Measurements on WSnO4 (Pnna) find a highest zone-centre phonon of 778 cm⁻¹ (powder, micro-Raman spectroscopy). PBE gives WSnO4 [P4/mmm] (remark: without LO-TO splitting) a top zone-centre optical mode of 574 cm⁻¹.
GW (G0W0@PBE) predicts that ordered CsCl0.75Br0.25 [Pmmm] has a calculated electronic band gap of 7.20 eV.
Measurements on ScN (Fm-3m) find a volume of 11.46 Å³/atom (diffraction). MACE-MPA-0 (machine-learned potential) gives layered hexagonal scandium nitride (started as wurtzite) an atomic volume of 13.4 A^3/atom.
MACE-MPA-0 (machine-learned potential) gives Sr2RuPbO6 [P4/mmm] a bulk modulus B_0 of 121 GPa.
PBEsol gives SnAl2 [I4/mmm] (on the lattice of GaAl2) a calculated electronic band gap of 0.00 eV.
r2SCAN+rVV10 gives SbB3N4 [P-6m2] an electronic DOS in a window of about ±0.2 eV centered on the Fermi energy of 0.282 states/eV per atom.
PBEsol predicts that Ba2ZrTiO6 [P4mm] (+1.5% biaxial strain in the (001) plane) (remark: without LO-TO splitting) has a top zone-centre optical mode of 710 cm⁻¹.
PBE gives δ′-dititanium nitride [I41/amd] (-1% biaxial strain in the (100) plane) an electronic DOS in a window of about ±0.2 eV centered on the Fermi energy of 0.424 states/eV per atom.
As measured, In0.5Al0.5P (alloy, F-43m) has a smallest direct gap of 2.69 eV (film, 5 K). HSE06@PBE gives ordered In0.5Al0.5P [P-4m2] (+2% biaxial strain in the (001) plane, other dimensions held) a calculated E_g^dir of 2.139 eV.
revTPSS gives ordered ZnS0.6Se0.4 [I-4m2] a calculated electronic band gap of 1.84 eV.
PBE gives InGaAlN3 [Cm] (-2.4% biaxial strain in the (010) plane) a lattice parameter a of 11.94 angstrom, a b-axis length of 3.354 angstrom, a lattice parameter c of 7.666 angstrom, a volumetric mass density of 5.685 g/cm3, an avg. NN distance r_NN of 1.937 angstrom and a shortest Al–neighbor distance in the first coordination shell of 1.840 angstrom.
r²SCAN gives IrNi3Si4 [Pm] (-0.75% biaxial strain in the (010) plane) a distance from silicon to the furthest atom in its first coordination sphere of 2.690 angstrom and a strain component in the direction normal to (010) of 1.007 %.
PET-OMat-S (machine-learned potential) predicts that SnPbSi14 [P-42m] (on the lattice of SnGeSi14) (remark: without LO-TO splitting) has a top zone-centre optical mode of 492 cm⁻¹.
rigid-ion Morse (force field) gives h-BN-type magnesium oxide (-1.6% biaxial strain in the (11-20) plane) a lowest optical-branch frequency at the BZ center (negative for an imaginary mode) of 253.7 cm⁻¹.
SCAN predicts that TaTi3Si2Ge2 [Pmmm] (remark: doubtful: it includes the strain energy of another functional's geometry) has a formation energy of -0.43 eV atom⁻¹.
PET-MAD-S 1.6 (machine-learned potential) predicts that Be2ZnH6 [C222] has a formation energy of 0.01 eV atom⁻¹.
Experimentally, BaTiO3 (tetragonal, P4mm) at ambient pressure has a band gap of 3.2 eV. GW (G0W0@LDA) predicts that rhombohedral barium titanate [R3m] (at 5 GPa) has a calculated electronic band gap of 3.94 eV.
PBEsol gives Ta2CS [R-3m] an atomic volume of 13.5 A^3/atom.
LDA predicts that titanium orthosilicate [P-6m2] (remark: doubtful) has an average electron effective mass of 5.83 m0.
r²SCAN predicts that CdHgZn2S4 [Cm] (-2.4% biaxial strain in the (010) plane) has a lattice parameter a of 14.55 angstrom, a b-axis length of 4.076 angstrom, a lattice parameter c of 6.699 angstrom, a volumetric mass density of 5.388 g/cm3, an avg. NN distance r_NN of 2.363 angstrom and a shortest Hg–neighbor distance in the first coordination shell of 2.496 angstrom.
PBE predicts that zinc silicon phosphide [P3m1] has an electronic DOS in a window of about ±0.2 eV centered on the Fermi energy of 0.212 states/eV per atom and a mean magnitude of the group velocity on the Fermi surface of 3.378 10⁵ m/s.
LDA predicts that Sc2GaAlO6 [P-6m2] (-1% biaxial strain in the (0001) plane) has an average electron effective mass of 0.59 m0.
PBE gives HgV2P4O14 [P-1] (-3% biaxial strain in the (010) plane, other dimensions held) (remark: doubtful) a strain energy per atom of 14.33 meV per atom and an average in-plane stress (tensile positive) of -5.514 GPa.
PBEsol gives MgZn2O3 [P3m1] (+2.4% biaxial strain in the (0001) plane) an average electron effective mass of 0.22 m0.
Experimentally, Ni (Fm-3m) has a Debye temperature of 441 K (calorimetric, from heat capacity at moderate temperatures). PBE predicts that Ni [Fm-3m] has a Debye temperature Θ_D from the average sound velocity of 492.5 K.
PBE predicts that AuGa8Sb [C222] has an atomic volume of 20.6 A^3/atom.
PBEsol predicts that NaCdHBr2 [Pmmm] has an atomic volume of 22.1 A^3/atom.
SevenNet-l3i5+D3(BJ) (machine-learned potential) gives ordered Ga0.5Al0.5P [P3m1] (on the lattice of GaAlAs2) a Hill shear modulus of 40.44 GPa, an aggregate Young's modulus Y (VRH) of 93.30 GPa, a C11 of 101.5 GPa, a C12 of 20.12 GPa, a C13 of 9.99 GPa and a C33 of 121.2 GPa.
r²SCAN gives Nb2CPb [P63/mmc] an electronic DOS in a window of about ±0.2 eV centered on the Fermi energy of 0.429 states/eV per atom.
PET-OMat-S (machine-learned potential) gives YScN2 [C2/m] a formation energy of -1.83 eV atom⁻¹.
HSE06@PBE predicts that MgBeO2 [P3m1] (+1.5% uniaxial strain along [1-100], other dimensions held) has a calculated E_g^dir of 6.195 eV.
LDA gives niobium nitride [Fm-3m] an electronic DOS in a window of about ±0.2 eV centered on the Fermi energy of 0.471 states/eV per atom and a mean magnitude of the group velocity on the Fermi surface of 8.558 10⁵ m/s.